Computed values

[r2SCAN meta-GGA] orthorhombic GdAl4 (space group Imma, #74): density = 4.63 g/cm³, energy above competing phases = 10 meV/atom, cohesive energy = 4.03 eV/atom, states at Fermi level = 0.23 per eV per atom [experimental value: GdAl4 (phase not stated): density 4.568 g/cm³ (X-ray density)]
[r2SCAN+rVV10] rhombohedral SnSb2Te4 (space group R-3m, #166): barrier to sliding = 2.60 meV/Å²
[GGA-PBE] cubic zirconium carbide: formation energy = -0.9 eV per atom [experimental value: formation enthalpy -202 kJ/mol, or -1.047 eV/atom (cubic, 298 K)]
[r2SCAN+rVV10] trigonal BaNiPoO6 (space group P312, #149): net magnetic moment = 0.0 μB per atom
[HSE06 hybrid DFT] K2MgF4 (space group I4/mmm): calculated least direct gap = 8.99 eV
[r2SCAN meta-GGA] orthorhombic ThRhZn (space group Pnma, #62): density = 11.03 g/cm³, energy above competing phases = 5 meV/atom, cohesive energy = 5.05 eV/atom, states at Fermi level = 0.50 per eV per atom
[r2SCAN meta-GGA] orthorhombic BaSi2P2ON6 (space group Pmn2_1, #31): bulk modulus = 127 GPa
[VASP (PBEsol with hybrid band edges)] As-doped (10^17 cm⁻³) ZnSe alloyed with 33% ZnTe and grown at 800 °C with an anion share of 0.5 (remark: in holes, at the solubility limit): log10 of the doping limit per cm³ = 15.05
[our DFT code (r2SCAN, Freysoldt)] fourfold vacancy beside Mg in polar HfO2 at Δμ(O) = −4.5 eV: depth of the first electron = 1.71 eV, optical depth of the first electron = 2.83 eV, correlation energy U = 0.350 eV, binding energy = 1.21 eV
[r2SCAN meta-GGA] tetragonal LaAlSi3 (space group I4mm, #107), no spin: volume = 20 Å³ per atom
[r2SCAN meta-GGA] orthorhombic TmPdGa2 (space group Cmcm, #63) (remark: 4f moments left out): net magnetic moment = 0.0 μB per atom
[GGA-PBE] La3Si2 (space group P4/mbm), (201) surface: work function = 3.0 eV
[Quantum ESPRESSO (PBE, equivalent core)] H2N–Si–NH–Si(O)(O)–CH3 dimers at −1% strain: O 1s shift = 0.00 eV, Si 2p shift of the right atom = 3.40 eV
[HSE06 hybrid DFT] rhombohedral barium zirconate (space group R-3, #148): calculated band gap = 5.9 eV [experimental value: BaZrO3 (Pm-3m): band gap 5.1 eV (powder, UV-vis diffuse reflectance)]
[r2SCAN meta-GGA] La2Ir3Pt (space group R-3m): formation energy = -0.9 eV per atom
[r2SCAN+rVV10] monoclinic Hf2Bi (space group C2/m, #12): net magnetic moment = 0.0 μB per atom
[r2SCAN meta-GGA] double perovskite Ca2ScNbO6: volume = 12 Å³ per atom
[drift-diffusion with the PBEsol/HSE06 barrier] WC/HfO2(2.3 nm)/SiO2(0.7 nm) MOS structure whose oxygen plane contains 3 N: threshold voltage = 0.122 V
[r2SCAN meta-GGA] fluorite cadmium fluoride: formation energy = -2.5 eV per atom [experimental value: formation enthalpy -164.9 kcal/mol (298 K)]
[r2SCAN meta-GGA] Gd5Ni3 (space group P63/mcm): net magnetic moment = 4.8 μB per atom
[VASP (PBEsol with hybrid band edges)] GaAs containing 10^17.9 Zn atoms/cm³, grown at 750 °C and anion richness 0.5 (0 = anion-poor, 1 = anion-rich) (remark: in holes, at the solubility limit): log10 of the doping limit per cm³ = 19.78
[GGA-PBE] tetragonal TiAu2 (space group I4/mmm, #139): density = 14.21 g/cm³, energy above competing phases = -52 meV/atom, cohesive energy = 4.24 eV/atom, states at Fermi level = 0.48 per eV per atom
[our DFT code (r2SCAN)] crystal of ZnO with sodium doping of 10^15.5 per cm³, thermally annealed at 750 °C following 750 °C growth at anion share 1 under hydrogen at 10^0 bar (remark: hydrogen from H2 or its compound with the anion, whichever gives it the lower chemical potential; an upper limit): log10 of the compensating charge per cm³ = 12
[RPBE] hexagonal YPd2Ga3 (space group P6/mmm, #191), (10-10) surface plane: adsorption energy of whole CH4 in RPBE = -0.06 eV, energy of CH4's fragments side by side in RPBE = 0.69 eV